Relaxed structures from a DFT study of interstitial Mo in Sb2Se3 (Pnma)

They can include metastable forms and reference structures, such as a clean host or a free molecule. Learned potentials proposed many of the starting structures, and made any amorphous part.

A periodic cell (MoSb48Se72, charge +6), relaxed in r2SCAN+rVV10:
121
Lattice="0 11.9659 11.609 0 11.9659 -11.609 -12.0115 0 11.609" pbc="T T T"
Se -0.661 14.95 -7.282
Se -0.733 10.988 -7.193
Sb -1.706 12.83 -5.415
Sb -1.786 8.9 -5.281
Sb -6.294 10.987 -3.953
Se -2.56 6.905 -3.517
Se -2.581 10.931 -3.538
Se -2.643 14.96 -3.318
Se -8.464 11.024 -2.25
Sb -0.382 10.912 -2.064
Sb -0.379 18.996 -2.071
Sb -0.385 2.986 -1.975
Sb -0.361 6.942 -1.961
Sb -0.28 14.951 -1.978
Se -5.305 12.924 -1.623
Se -5.311 9.02 -1.395
Sb -3.668 14.98 -0.826
Se -1.536 4.954 -0.566
Se -1.531 8.936 -0.608
Sb -7.739 12.978 -0.58
Se -1.528 20.968 -0.614
Se -1.465 12.964 -0.543
Se -1.458 16.951 -0.539
Sb -7.738 9.041 -0.334
Sb -4.312 10.863 0.366
Sb -4.294 19.09 0.377
Sb -4.179 6.983 0.58
Se -10.45 10.992 0.597
Se -6.639 6.975 1.492
Se -6.621 11.041 1.509
Se -6.383 14.97 1.523
Sb -11.675 12.979 1.917
Se -3.473 4.974 2.34
Se -3.491 8.968 2.275
Se -3.125 13.001 2.29
Se -3.121 16.948 2.298
Se -3.487 20.981 2.277
Mo -4.284 14.975 2.482
Se -9.534 9.034 3.583
Se -9.524 12.949 3.609
Se -9.521 16.954 3.609
Sb -5.729 8.983 3.789
Sb -5.721 20.969 3.801
Sb -5.711 4.98 3.88
Se -0.654 10.953 4.309
Sb -6.263 12.788 4.335
Se -0.582 14.952 4.287
Sb -6.25 17.162 4.335
Se -0.663 18.957 4.326
Se -0.723 6.951 4.404
Se -4.648 14.972 4.958
Se -4.517 10.999 5.104
Se -4.505 18.948 5.112
Se -4.472 3.005 5.207
Se -4.492 7.002 5.154
Se -4.489 22.95 5.161
Sb -10.287 6.974 5.35
Sb -10.301 10.952 5.393
Sb -10.313 14.953 5.382
Sb -10.296 18.959 5.392
Sb -1.703 5.11 6.192
Sb -1.779 9.04 6.313
Sb -1.742 12.96 6.253
Sb -1.741 16.95 6.252
Se -7.539 1.004 6.396
Se -7.538 5.004 6.394
Se -7.583 8.943 6.43
Se -7.577 20.996 6.429
Se -7.573 12.864 6.625
Se -7.565 17.069 6.626
Se -11.377 4.971 7.297
Se -11.422 8.966 7.39
Se -11.421 12.971 7.394
Se -11.415 16.939 7.385
Sb -6.291 6.984 7.648
Sb -6.309 3.002 7.669
Sb -6.361 10.845 7.879
Sb -6.363 19.09 7.888
Se -2.574 7.017 8.06
Se -2.555 11.029 8.085
Se -2.561 14.95 8.056
Sb -6.136 14.968 8.322
Se -8.506 3.008 9.275
Se -8.452 6.949 9.365
Se -8.501 10.881 9.424
Se -8.499 14.968 9.391
Se -8.502 19.059 9.426
Sb -0.361 10.998 9.642
Se -5.3 5.055 9.984
Se -5.399 12.979 10.086
Se -5.405 16.958 10.08
Se -5.307 8.955 10.221
Sb -7.731 4.997 11.037
Se -1.534 12.984 11.043
Sb -7.734 8.934 11.278
Sb -7.766 12.936 11.26
Sb -7.766 16.99 11.265
Se -10.426 2.982 12.242
Se -10.444 6.944 12.208
Se -10.456 10.933 12.246
Sb -4.18 11.004 12.188
Sb -4.216 14.973 12.172
Se -10.454 18.98 12.249
Se -10.425 14.961 12.26
Se -6.61 6.942 13.118
Se -6.636 11.001 13.105
Se -6.673 14.97 13.089
Sb -11.668 4.962 13.527
Sb -11.652 8.962 13.516
Sb -11.659 20.951 13.514
Sb -11.599 12.966 13.654
Sb -11.595 16.952 13.659
Se -3.475 13.009 13.949
Se -9.524 8.908 15.186
Se -9.435 12.934 15.199
Se -9.431 16.978 15.204
Sb -5.713 13.002 15.491
Sb -10.281 10.973 16.949
Sb -10.262 14.958 17.028
Se -11.377 12.967 18.902
Se -11.421 8.978 18.995

A periodic cell (MoSb24Se36, charge -1, atomic moments summing to 0.9 μB), relaxed in r2SCAN+rVV10:
61
Lattice="0 0 -11.609 0 -11.9659 0 -12.0115 0 0" pbc="T T T"
Sb -3.936 -9.109 -11.336
Sb -3.874 -0.903 -11.309
Sb -4.261 -5.004 -11.157
Mo -6.004 -11.052 -11.03
Se -10.458 -5.004 -10.984
Se -10.561 -8.953 -10.931
Se -10.569 -1.066 -10.93
Se -6.669 -5.006 -10.147
Se -6.888 -8.978 -10.02
Se -6.946 -1.018 -9.83
Sb -11.746 -10.984 -9.572
Sb -11.719 -6.938 -9.595
Sb -11.736 -3.07 -9.613
Se -3.529 -7.066 -9.428
Se -3.536 -2.921 -9.421
Se -3.478 -10.958 -9.324
Se -9.532 -10.963 -8.055
Se -9.516 -6.965 -8.068
Se -9.546 -3.025 -8.069
Sb -5.702 -2.893 -7.83
Sb -5.648 -6.994 -7.737
Sb -5.716 -10.924 -7.582
Se -0.618 -8.955 -7.304
Se -0.622 -0.993 -7.3
Se -0.64 -4.967 -7.224
Se -4.424 -4.99 -6.486
Se -4.415 -8.917 -6.362
Se -4.438 -0.975 -6.426
Sb -10.251 -8.964 -6.254
Sb -10.24 -1.025 -6.27
Sb -10.225 -5.006 -6.213
Sb -1.708 -2.991 -5.358
Sb -1.705 -10.927 -5.324
Sb -1.729 -6.914 -5.332
Se -7.465 -11.012 -5.162
Se -7.537 -6.965 -5.184
Se -7.549 -3.03 -5.219
Se -11.322 -10.956 -4.325
Se -11.329 -6.986 -4.321
Se -11.33 -2.973 -4.321
Sb -6.34 -4.994 -3.957
Sb -6.291 -9.05 -3.671
Sb -6.283 -0.998 -3.704
Se -2.432 -0.979 -3.552
Se -2.436 -8.935 -3.527
Se -2.435 -4.959 -3.527
Se -8.574 -8.986 -2.3
Se -8.57 -1.042 -2.326
Se -8.469 -4.967 -2.24
Sb -0.212 -4.961 -1.974
Sb -0.264 -0.991 -1.969
Se -5.137 -10.983 -1.855
Sb -0.265 -8.896 -1.946
Se -5.338 -7.074 -1.456
Se -5.311 -2.901 -1.424
Se -1.486 -2.988 -0.67
Se -1.473 -10.916 -0.622
Se -1.479 -6.895 -0.64
Sb -8.479 -11.024 -0.533
Sb -7.719 -7.03 -0.408
Sb -7.715 -3.034 -0.433

A periodic cell (MoSb24Se36, charge +5, atomic moments summing to 0.9 μB), relaxed in r2SCAN+rVV10 with forces of up to 0.10 eV/Å left:
61
Lattice="0 0 -11.609 0 -11.9659 0 -12.0115 0 0" pbc="T T T"
Sb -4.341 -5.019 -11.285
Sb -4.325 -9.068 -11.156
Sb -4.367 -0.98 -11.175
Se -10.189 -9.24 -10.946
Se -10.506 -4.992 -10.905
Se -10.323 -0.854 -10.887
Se -6.771 -5.033 -10.258
Mo -8.598 -10.973 -10.203
Se -6.862 -0.918 -10.118
Se -6.78 -9.107 -10.03
Se -3.583 -7.053 -9.46
Sb -11.603 -3.002 -9.465
Se -3.628 -2.976 -9.469
Sb -11.76 -11.014 -9.432
Se -3.424 -11.018 -9.377
Sb -11.664 -6.877 -9.366
Se -9.409 -7.028 -8.032
Se -9.409 -2.963 -8.017
Se -9.498 -10.968 -7.912
Sb -5.683 -6.971 -7.761
Sb -5.549 -10.965 -7.688
Sb -5.699 -3.013 -7.725
Se -0.534 -5.004 -7.527
Se -0.576 -8.953 -7.267
Se -0.612 -0.994 -7.305
Se -4.44 -4.979 -6.499
Se -4.412 -8.896 -6.417
Se -4.414 -1.077 -6.409
Sb -10.151 -4.974 -6.318
Sb -10.317 -1.158 -6.06
Sb -10.281 -8.788 -6.015
Sb -1.702 -10.926 -5.415
Se -7.451 -11.037 -5.317
Sb -1.782 -6.927 -5.257
Se -7.53 -6.968 -5.238
Se -7.545 -3.13 -5.212
Sb -1.81 -2.979 -5.23
Se -11.337 -3.074 -4.38
Se -11.368 -10.964 -4.296
Se -11.338 -6.894 -4.334
Sb -6.289 -8.995 -3.985
Sb -6.28 -1.085 -3.987
Sb -6.328 -5.051 -3.808
Se -2.472 -8.937 -3.559
Se -2.477 -0.991 -3.551
Se -2.457 -4.969 -3.468
Se -8.632 -8.934 -2.56
Se -8.643 -1.129 -2.558
Se -8.578 -5.067 -2.276
Sb -0.314 -8.926 -2.03
Sb -0.312 -0.955 -2.003
Se -5.371 -11.008 -1.771
Sb -0.273 -4.935 -1.713
Se -5.426 -7.09 -1.523
Se -5.439 -2.982 -1.513
Sb -7.853 -11.021 -1.244
Se -1.433 -10.922 -0.628
Se -1.474 -6.979 -0.554
Sb -7.788 -7.007 -0.472
Sb -7.828 -3.111 -0.507
Se -1.495 -2.883 -0.55

A periodic cell (MoSb48Se72, charge +5, atomic moments summing to 0.9 μB), relaxed in r2SCAN+rVV10:
121
Lattice="0 11.9659 11.609 0 11.9659 -11.609 -12.0115 0 11.609" pbc="T T T"
Se -0.599 10.965 -7.332
Se -0.603 14.981 -7.22
Sb -1.769 13.004 -5.26
Sb -1.86 8.927 -5.184
Sb -6.293 10.916 -4.1
Se -2.522 6.988 -3.452
Se -2.561 10.955 -3.507
Se -2.53 14.992 -3.517
Sb -0.337 2.986 -2.103
Sb -0.35 10.986 -1.905
Sb -0.31 14.957 -1.877
Sb -0.31 6.955 -1.788
Se -5.39 12.961 -1.811
Sb -0.302 18.975 -1.787
Se -5.455 9.035 -1.529
Se -5.42 16.88 -1.521
Sb -7.87 12.966 -1.309
Se -1.469 4.933 -0.589
Se -1.581 8.991 -0.578
Se -1.609 12.983 -0.65
Se -1.57 16.955 -0.583
Se -1.474 20.999 -0.561
Sb -7.839 8.92 -0.522
Sb -4.34 7.089 0.362
Sb -4.32 18.846 0.372
Sb -4.44 11.068 0.469
Sb -4.401 14.863 0.51
Se -10.35 11.159 0.787
Mo -8.707 13.057 1.292
Se -6.74 7.064 1.409
Se -6.913 11.09 1.456
Se -6.845 14.868 1.576
Se -3.496 5.096 2.191
Se -3.654 9.113 2.189
Se -3.611 16.822 2.212
Se -3.48 20.835 2.209
Se -3.562 12.943 2.291
Sb -11.762 12.846 2.405
Se -9.423 8.937 3.631
Se -9.435 16.948 3.594
Se -9.433 12.991 3.696
Sb -5.66 5.065 3.752
Sb -5.647 20.877 3.758
Sb -5.73 9.036 3.94
Sb -5.717 16.907 3.937
Sb -5.668 12.961 4.042
Se -0.605 6.958 4.148
Se -0.605 18.969 4.179
Se -0.665 10.982 4.33
Se -0.668 14.954 4.354
Se -4.481 3.07 5.101
Se -4.464 7.068 5.138
Se -4.488 22.871 5.122
Se -4.455 18.877 5.165
Sb -10.238 6.849 5.314
Se -4.433 10.952 5.262
Se -4.44 14.964 5.254
Sb -10.228 19.107 5.31
Sb -10.312 10.779 5.582
Sb -10.295 15.184 5.601
Sb -1.696 12.94 6.106
Se -7.551 5.078 6.323
Se -7.566 20.82 6.329
Sb -1.809 5.003 6.364
Sb -1.802 8.988 6.407
Sb -1.791 16.913 6.352
Se -7.558 8.979 6.484
Se -7.511 12.938 6.476
Se -7.544 16.91 6.467
Se -11.38 5.012 7.293
Se -11.38 8.928 7.268
Se -11.379 12.959 7.344
Se -11.366 17.047 7.289
Sb -6.273 3.019 7.495
Sb -6.359 6.964 7.79
Sb -6.358 18.925 7.773
Sb -6.349 10.957 7.875
Sb -6.35 14.926 7.879
Se -2.505 10.951 8.091
Se -2.536 14.966 8.065
Se -2.503 6.975 8.155
Se -8.62 3.103 8.992
Se -8.649 22.835 9.015
Se -8.561 18.9 9.336
Se -8.556 6.976 9.37
Se -8.54 10.967 9.385
Se -8.546 14.925 9.375
Sb -0.316 10.982 9.593
Se -5.372 8.95 10.143
Se -5.341 12.953 10.121
Se -5.376 16.949 10.13
Se -1.39 12.969 10.976
Sb -7.79 4.994 11.112
Sb -7.754 8.953 11.199
Sb -7.732 12.953 11.166
Sb -7.763 16.944 11.188
Sb -4.225 15.013 12.036
Sb -4.219 10.917 12.056
Se -10.216 2.785 12.208
Se -10.499 11.026 12.197
Se -10.495 14.915 12.197
Se -10.551 7.02 12.303
Se -10.511 18.886 12.293
Se -6.721 6.878 13.034
Se -6.597 10.946 13.142
Se -6.597 14.966 13.127
Sb -11.73 9.072 13.532
Sb -11.708 12.974 13.603
Sb -11.705 16.884 13.576
Se -3.395 12.958 13.836
Sb -11.707 5.171 13.925
Sb -11.659 20.773 13.879
Se -9.509 9.059 15.102
Se -9.521 12.984 15.13
Se -9.499 16.871 15.127
Sb -5.622 12.966 15.287
Sb -10.259 11 16.934
Sb -10.266 14.937 16.979
Se -7.499 12.955 17.866
Se -11.344 8.931 18.838
Se -11.395 12.952 18.908

A periodic cell (MoSb24Se36, charge +5, atomic moments summing to 0.9 μB), relaxed in r2SCAN+rVV10:
61
Lattice="0 0 -11.609 0 -11.9659 0 -12.0115 0 0" pbc="T T T"
Sb -4.328 -8.856 -11.355
Sb -4.275 -1.232 -11.424
Sb -4.171 -5.053 -11.094
Se -10.453 -8.858 -10.977
Se -10.431 -1.024 -10.963
Se -10.455 -4.957 -10.911
Se -6.612 -1.079 -10.199
Se -6.637 -9.029 -10.072
Se -6.573 -5.001 -9.884
Sb -11.618 -10.916 -9.714
Sb -11.768 -6.903 -9.69
Sb -11.737 -2.965 -9.688
Se -3.454 -11.016 -9.488
Se -3.38 -7.051 -9.405
Se -3.397 -2.984 -9.386
Sb -5.792 -10.901 -8.169
Sb -5.673 -3.146 -8.086
Se -9.507 -10.872 -8.039
Se -9.711 -6.951 -7.957
Sb -5.583 -7.009 -7.915
Se -9.647 -2.87 -7.949
Se -0.811 -0.85 -7.367
Se -0.914 -9.027 -7.272
Mo -2.66 -11.069 -7.126
Se -0.793 -4.881 -7.142
Se -4.419 -9.168 -6.545
Se -4.503 -5.01 -6.502
Se -4.194 -0.754 -6.38
Sb -10.355 -0.863 -6.256
Sb -10.447 -8.941 -6.248
Sb -10.37 -4.913 -6.144
Se -7.497 -7.147 -5.324
Sb -1.842 -6.82 -5.318
Se -7.469 -3.031 -5.259
Sb -1.786 -2.909 -5.309
Se -7.43 -11.089 -5.207
Sb -1.866 -10.872 -4.531
Se -11.473 -6.939 -4.29
Se -11.427 -2.851 -4.283
Sb -6.291 -5.103 -4.128
Se -11.398 -10.891 -4.043
Sb -6.356 -9.087 -3.844
Sb -6.347 -1.096 -3.76
Se -2.539 -4.845 -3.525
Se -2.62 -8.78 -3.247
Se -2.581 -1.002 -3.202
Se -8.53 -5.039 -2.385
Se -8.56 -9.012 -2.315
Se -8.538 -1.083 -2.265
Sb -0.283 -4.879 -2.022
Sb -0.262 -8.832 -1.812
Sb -0.252 -0.926 -1.797
Se -5.384 -11.013 -1.536
Se -5.344 -3.128 -1.495
Se -5.369 -6.941 -1.409
Sb -7.889 -7.005 -0.675
Se -1.543 -6.778 -0.611
Sb -7.792 -3.08 -0.551
Se -1.503 -2.959 -0.564
Sb -7.745 -11.067 -0.451
Se -1.458 -10.842 -0.509

A periodic cell (MoSb48Se72, charge +5, atomic moments summing to 0.9 μB), relaxed in r2SCAN+rVV10:
121
Lattice="0 11.9659 11.609 0 11.9659 -11.609 -12.0115 0 11.609" pbc="T T T"
Se -0.838 11.07 -7.385
Se -0.91 14.85 -7.265
Mo -2.678 12.87 -7.108
Se -4.192 11.202 -6.376
Sb -1.784 8.958 -5.317
Sb -1.852 12.973 -4.501
Sb -6.356 10.921 -3.688
Se -2.553 6.985 -3.58
Se -2.607 10.872 -3.197
Se -2.637 15.062 -3.209
Se -8.545 10.921 -2.231
Sb -0.347 2.993 -2.075
Sb -0.361 6.983 -1.992
Sb -0.359 18.964 -1.968
Sb -0.271 10.928 -1.707
Sb -0.284 15 -1.706
Se -5.37 8.918 -1.489
Se -5.396 12.936 -1.487
Se -5.346 16.97 -1.405
Se -1.562 4.974 -0.696
Se -1.549 20.981 -0.659
Sb -7.773 8.948 -0.509
Se -1.538 8.886 -0.516
Se -1.556 17.062 -0.522
Se -1.481 12.964 -0.443
Sb -7.724 12.926 -0.322
Sb -4.238 7.063 0.502
Sb -4.266 10.957 0.453
Sb -4.27 14.888 0.482
Sb -4.23 18.771 0.507
Se -10.465 10.973 0.561
Se -6.684 10.924 1.462
Se -6.68 14.916 1.487
Se -6.608 6.906 1.622
Se -6.616 18.944 1.673
Sb -11.678 12.986 1.784
Se -3.406 4.979 2.167
Se -3.433 20.94 2.213
Se -3.495 9.008 2.296
Se -3.514 12.909 2.293
Se -3.503 16.84 2.312
Se -9.578 12.994 3.519
Sb -5.7 20.744 3.486
Sb -5.618 5.081 3.582
Se -9.633 9.112 3.601
Se -9.654 16.827 3.605
Sb -5.712 8.982 3.824
Sb -5.706 12.928 3.821
Sb -5.724 16.843 3.863
Se -0.587 10.955 4.286
Se -0.596 14.976 4.287
Se -0.727 6.9 4.386
Se -0.716 19.047 4.379
Se -4.375 2.806 5.009
Se -4.507 6.992 5.139
Se -4.553 18.884 5.112
Se -4.508 10.966 5.212
Se -4.503 14.872 5.219
Sb -10.403 11.08 5.312
Sb -10.449 14.885 5.344
Sb -10.324 7.082 5.422
Sb -10.337 18.858 5.431
Sb -1.755 8.992 6.229
Sb -1.727 12.971 6.232
Sb -1.752 16.952 6.197
Se -7.475 4.879 6.348
Sb -1.826 5.055 6.32
Se -7.399 0.95 6.435
Se -7.586 8.922 6.391
Se -7.62 12.896 6.44
Se -7.588 16.898 6.377
Se -7.478 20.959 6.406
Se -11.389 5.009 7.27
Se -11.426 9.052 7.314
Se -11.46 16.892 7.334
Sb -6.337 6.897 7.614
Se -11.384 12.972 7.609
Sb -6.32 18.921 7.598
Sb -6.318 10.915 7.661
Sb -6.36 14.893 7.698
Sb -6.33 2.929 7.823
Se -2.539 10.999 8.031
Se -2.532 14.95 8.014
Se -2.555 7.039 8.081
Se -8.52 2.973 9.33
Se -8.531 6.938 9.265
Se -8.545 10.904 9.312
Se -8.572 14.937 9.302
Se -8.53 18.898 9.264
Sb -0.355 10.993 9.548
Se -5.365 8.863 10.12
Se -5.381 12.933 10.063
Se -5.374 16.944 10.125
Se -1.524 12.986 10.927
Sb -7.811 4.915 11.042
Sb -7.827 8.926 11.032
Sb -7.858 16.953 10.977
Sb -7.784 12.882 11.058
Sb -4.313 10.733 11.804
Sb -4.315 15.103 11.833
Se -10.454 3.021 12.151
Se -10.477 6.906 12.253
Se -10.462 10.909 12.314
Se -10.481 15.025 12.299
Se -10.47 19.014 12.262
Se -6.633 10.915 13.018
Se -6.612 14.912 13.137
Sb -11.735 4.951 13.485
Sb -11.736 20.987 13.481
Sb -11.647 8.918 13.657
Se -3.426 12.909 13.71
Sb -11.612 12.967 13.717
Sb -11.661 17.018 13.654
Sb -5.754 13.048 14.998
Se -9.486 8.871 15.221
Se -9.396 12.974 15.194
Se -9.494 17.055 15.205
Sb -10.231 10.93 16.99
Sb -10.227 15.016 16.975
Se -11.38 8.976 18.889
Se -11.351 12.967 18.891

A periodic cell (MoSb24Se36, charge +5, atomic moments summing to 0.8 μB), relaxed in r2SCAN+rVV10 with forces of up to 0.19 eV/Å left:
61
Lattice="0 0 -11.609 0 -11.9659 0 -12.0115 0 0" pbc="T T T"
Sb -4.289 -8.965 -11.223
Sb -4.308 -4.96 -11.184
Sb -4.269 -0.965 -11.162
Se -10.514 -1.126 -11.025
Se -10.481 -5.002 -10.853
Se -10.531 -8.915 -10.706
Se -6.733 -5.002 -10.209
Se -6.725 -0.982 -10.237
Se -6.62 -8.968 -10.114
Sb -0.14 -6.829 -10.016
Sb -11.913 -11.172 -9.872
Sb -11.752 -3.014 -9.55
Se -3.46 -10.989 -9.423
Se -3.459 -6.938 -9.437
Se -3.574 -2.977 -9.405
Se -9.444 -11.001 -8.266
Mo -10.416 -8.768 -8.125
Se -9.187 -6.828 -7.992
Se -9.536 -2.907 -8.014
Sb -5.62 -10.896 -7.805
Sb -5.577 -6.961 -7.79
Sb -5.664 -2.963 -7.661
Se -0.579 -8.914 -7.291
Se -0.688 -0.881 -7.256
Se -0.637 -4.963 -7.228
Se -4.382 -8.948 -6.45
Se -4.443 -4.95 -6.401
Se -4.477 -0.951 -6.424
Sb -10.284 -0.921 -6.285
Sb -10.299 -4.737 -6.114
Sb -1.773 -2.894 -5.424
Se -7.523 -10.918 -5.295
Sb -1.757 -10.929 -5.251
Se -7.5 -7.056 -5.285
Sb -1.716 -6.838 -5.315
Se -7.556 -3.007 -5.19
Sb -9.65 -8.914 -5.083
Se -11.326 -2.863 -4.375
Se -11.339 -6.902 -4.157
Se -11.364 -10.906 -4.132
Sb -6.301 -9.008 -3.798
Sb -6.439 -1.028 -3.755
Sb -6.423 -4.956 -3.731
Se -2.504 -8.906 -3.465
Se -2.437 -4.909 -3.538
Se -2.482 -0.936 -3.542
Se -8.668 -8.966 -2.454
Se -8.639 -5.025 -2.278
Se -8.633 -0.958 -2.273
Sb -0.28 -8.939 -2.132
Sb -0.269 -4.809 -1.937
Sb -0.303 -0.999 -1.885
Se -5.461 -2.993 -1.694
Se -5.402 -10.95 -1.587
Se -5.405 -6.996 -1.582
Se -1.547 -6.832 -0.724
Se -1.472 -10.925 -0.632
Se -1.607 -2.928 -0.615
Sb -7.811 -2.992 -0.55
Sb -7.713 -11.053 -0.412
Sb -7.721 -6.901 -0.423

A periodic cell (MoSb24Se36, charge +4, atomic moments summing to 1.6 μB), relaxed in r2SCAN+rVV10 with forces of up to 0.18 eV/Å left:
61
Lattice="0 0 -11.609 0 -11.9659 0 -12.0115 0 0" pbc="T T T"
Sb -4.29 -1.101 -11.264
Sb -4.23 -4.935 -11.132
Se -10.506 -5.045 -10.965
Se -10.469 -1.079 -11.001
Se -10.423 -9.019 -10.916
Se -6.643 -0.969 -10.157
Se -6.648 -4.988 -10.14
Se -6.589 -8.971 -9.981
Sb -11.746 -3.035 -9.773
Sb -11.658 -11.012 -9.634
Sb -11.667 -7.053 -9.57
Mo -4.273 -9.031 -9.412
Se -3.495 -2.977 -9.372
Se -3.292 -11.183 -9.31
Se -3.374 -6.753 -9.147
Se -9.514 -11.044 -7.995
Se -9.514 -6.964 -7.978
Se -9.65 -3.018 -8.008
Sb -5.694 -2.911 -7.812
Sb -5.825 -6.73 -7.599
Sb -6.027 -11.045 -7.496
Se -0.635 -9.005 -7.299
Se -0.738 -5.003 -7.159
Se -0.748 -0.991 -7.175
Se -4.45 -8.935 -6.8
Se -4.507 -0.96 -6.432
Se -4.506 -4.792 -6.338
Sb -10.295 -9.006 -6.222
Sb -10.312 -5.013 -6.215
Sb -10.32 -1.04 -6.248
Sb -1.743 -6.906 -5.353
Sb -1.734 -11.052 -5.348
Sb -1.82 -2.991 -5.268
Se -7.485 -6.985 -5.184
Se -7.521 -11 -5.124
Se -7.64 -2.984 -5.149
Se -11.411 -7.011 -4.257
Se -11.421 -10.959 -4.209
Se -11.472 -2.999 -4.136
Sb -6.372 -4.92 -3.872
Sb -6.33 -1.09 -3.832
Sb -6.336 -8.946 -3.701
Se -2.582 -5.024 -3.508
Se -2.592 -0.97 -3.5
Se -2.58 -8.961 -3.36
Se -8.503 -8.962 -2.274
Se -8.522 -5.021 -2.208
Se -8.501 -0.944 -2.224
Sb -0.373 -4.952 -2.059
Sb -0.376 -0.996 -2.051
Sb -0.249 -8.96 -1.994
Se -5.316 -10.972 -1.593
Se -5.324 -6.947 -1.626
Se -5.349 -3.015 -1.474
Sb -3.652 -8.909 -0.666
Se -1.542 -2.984 -0.638
Se -1.477 -10.874 -0.53
Se -1.497 -7.018 -0.509
Sb -7.694 -10.989 -0.445
Sb -7.681 -6.975 -0.419
Sb -7.781 -3.009 -0.411

A periodic cell (MoSb24Se36, charge +5, atomic moments summing to 0.8 μB), relaxed in r2SCAN+rVV10 with forces of up to 0.13 eV/Å left:
61
Lattice="0 0 -11.609 0 -11.9659 0 -12.0115 0 0" pbc="T T T"
Sb -4.294 -1.121 -11.279
Sb -4.266 -4.922 -11.142
Se -10.495 -5.057 -10.973
Se -10.458 -1.096 -11.006
Se -10.398 -9.024 -10.913
Se -6.638 -0.934 -10.155
Se -6.552 -8.941 -10.089
Se -6.663 -4.994 -10.116
Sb -11.747 -3.049 -9.796
Sb -11.611 -11.01 -9.615
Sb -11.651 -7.071 -9.563
Se -3.142 -11.042 -9.406
Se -3.492 -2.972 -9.381
Mo -4.349 -9.077 -9.308
Se -3.4 -6.845 -9.14
Se -9.498 -11.055 -7.965
Se -9.499 -6.975 -7.965
Se -9.66 -3.034 -8
Sb -5.707 -2.879 -7.853
Sb -5.857 -6.694 -7.576
Sb -6.136 -11.015 -7.408
Se -0.616 -9.016 -7.303
Se -0.755 -1 -7.167
Se -0.75 -5.029 -7.143
Se -4.5 -8.947 -6.737
Se -4.49 -0.875 -6.532
Se -4.504 -4.767 -6.367
Sb -10.301 -9.016 -6.193
Sb -10.311 -5.021 -6.223
Sb -10.328 -1.066 -6.226
Sb -1.719 -11.082 -5.371
Sb -1.74 -6.91 -5.352
Sb -1.827 -3.014 -5.258
Se -7.471 -6.947 -5.178
Se -7.631 -2.971 -5.18
Se -7.557 -11.017 -5.062
Se -11.423 -10.973 -4.204
Se -11.424 -7.032 -4.223
Se -11.479 -3.006 -4.128
Sb -6.342 -4.897 -3.908
Sb -6.31 -1.092 -3.849
Sb -6.319 -8.919 -3.671
Se -2.581 -5.037 -3.506
Se -2.603 -0.982 -3.515
Se -2.606 -8.973 -3.313
Se -8.515 -8.943 -2.294
Se -8.508 -4.972 -2.227
Se -8.467 -0.979 -2.231
Sb -0.394 -1.022 -2.059
Sb -0.251 -8.965 -1.98
Sb -0.374 -4.976 -2.044
Se -5.321 -6.935 -1.66
Se -5.329 -10.978 -1.632
Se -5.317 -3.01 -1.415
Sb -3.618 -8.936 -0.716
Se -1.554 -3.002 -0.631
Sb -7.701 -10.995 -0.471
Se -1.494 -10.898 -0.51
Se -1.484 -7.027 -0.483
Sb -7.707 -6.913 -0.498
Sb -7.781 -2.985 -0.358
